Simulation summary

When Mg2 O6 Si1 Sn1 (R3, No. 146) is calculated with DFT-PBE, the volume is 10.3 Å³ per atom.
When TiPt3SSe7 (Pm) (+0.8% uniaxial strain along [010]) is calculated with PBE+D3(BJ) (remark: doubtful: it relaxed to a cell whose proportions differ from the given one's by over 8%), the volume is 20.1 Å³ per atom.
When Ga3 P2 Sb1 (I-4m2, No. 119) is calculated with DFT-PBEsol, the volume is 22.7 Å³ per atom.
When t-hafnia (at 15 gigapascals) is calculated with DFT-PBE, the volume is 10.5 Å³ per atom. Measurements on HfO2 (P21/c) at ambient pressure find a volume of 11.53 Å³/atom (diffraction).
We ran EAM (force field) on Ag1 Co2 Cu2 (C2/m, No. 12) and found that its volume is 12.9 Å³ per atom.
When silicon dioxide (Fddd, No. 70) (+2.4% uniaxial strain parallel to [001]) is calculated with non-SCC DFTB (tight binding), the volume is 13.1 Å³ per atom. When unstrained SiO2 (P3221) is measured, the volume is 12.54 Å³/atom (diffraction).
When Al2 N1 P1 (P-6m2, No. 187) is calculated with PBE+D3, the volume is 20.0 Å³ per atom.
When In5 N6 Sc1 (Cm, No. 8) is calculated with GFN1-xTB (tight binding), the volume is 14.5 Å³ per atom.
We ran SevenNet-0 (machine-learned potential) on lanthanum chromium oxide (R-3c, No. 167) (remark: not the ground state) and found that its volume is 12.2 Å³ per atom. Measurements on LaCrO3 (R-3c) find a volume of 11.79 Å³/atom (diffraction).
We ran DFT-PBEsol on Mo1 Si6 W2 (C222, No. 21) (-1.5% uniaxial strain parallel to [100]) and found that its volume is 13.2 Å³ per atom.
We ran DFT-PBEsol on KRbSn2O3 (R-3m) and found that its volume is 22.1 Å³ per atom.
When Al1 B2 Ga3 N6 (Amm2, No. 38) is calculated with rev-vdW-DF2, the volume is 12.6 Å³ per atom.